Computed values

When Sn4AlInNa2 (space group #9) (temperature: 300) is calculated with Boltzmann equation in r2SCAN+rVV10, the κl,avg (300 K, phonon BTE, r2SCAN) is 0.66 W/(m·K), the lattice thermal conductivity along the least conductive direction at room temperature (BTE, r2SCAN) is 0.56 W/(m·K), the lattice thermal conductivity anisotropy ratio κ_max/κ_min at room temperature (BTE, r2SCAN) is 1.34, the mean fractional phonon linewidth at room temperature from r²SCAN Boltzmann transport calculations is 3.50 % and the proportion of κL due to wave-like phonon tunnelling at room temperature (Boltzmann equation, r2SCAN) is 21.83 %. We ran r2SCAN+U on NiK3O4 (space group #42) and found that its calculated Eg^dir is 0.50 eV. When In3Pt2Li3 (space group #115) (wavelength: 633, thickness: 10) is calculated with DFT-r2SCAN, the color coordinate b* is 24, the C* is 27, the planar-surface αs is 26 %, the daylight transmittance at a film thickness of 10 nm is 57 %, the width of the spectral range with hyperbolic behavior is 0.00 eV and the reflectance difference between polarizations at 633 nm is 6 points. We ran r2SCAN+rVV10 on InCdSbTe (space group #160) and found that its K0 is 44 GPa. When PtMgO3 (space group #12) is calculated with DFT-r2SCAN, the shear modulus G is 75 GPa and the Young's modulus is 194 GPa. We ran DFT-HSE06 on Bi3SbO7 (space group #2) and found that its calculated band gap is 3.53 eV. When it is measured, the band gap is 2.71 eV (powder, UV-vis diffuse reflectance). We ran r2SCAN+DMFT at 600 K on VO (space group Pm-3m) (double counting: following, bands: r2scan, kelvin: 600) (remark: with mostly assumed scattering) and found that its paramagnetic-state electron thermal conductivity at 600 K from dynamical mean-field theory is 23.6 W/(m·K). We ran DFT-HSE06 on In5ScSe3S6 (space group #185) (carriers: electrons) and found that its HSE06 electron effective mass along the lightest direction is 0.33 m_e, its largest principal electron effective mass (HSE06) is 2.01 m_e, its assured electron density-of-states effective mass (HSE06) is 1.47 m_e, its HSE06 Fermi surface complexity factor for electrons is 5.8, its assured n-type complexity factor calculated with the HSE06 hybrid functional is 5.8 and its smallest HSE06 direct gap between the first and second conduction bands near the band edge is 0.00 eV. We ran DFT-PBEsol on the (10-11) surface of RhTc3Y2 (space group #194) and found that its WF is 3.34 eV. When Al4AgNaK2S8 (space group #19) is calculated with DFT-HSE06, the calculated Eg^dir is 3.75 eV. We ran TASK on GeSe (space group #58) and found that its TASK-calculated energy separation between the lowest direct gap and the fundamental gap is 0.76 eV. We ran r2SCAN+rVV10 on SrSn2P2 (space group R-3m) and found that its heat of formation is -0.62 eV atom⁻¹. We ran r2SCAN+rVV10 on the (01-11) surface of HgPd2 (space group #164) and found that its E_surf is 1.09 J m⁻². When CuNdCsTe3 (space group #11) is calculated with optB86b-vdW, the volume is 36.4 Å^3/atom. When BeZnTe2 (space group #29) is calculated with DFT-r2SCAN, the density is 5.38 g cm⁻³, the energy relative to competing phases is 9 meV/atom and the crystal binding energy relative to isolated atoms is 2.96 eV atom⁻¹. We ran r2SCAN+rVV10 on Sn4InSb7 (space group #164) and found that its calculated band gap is 0.00 eV.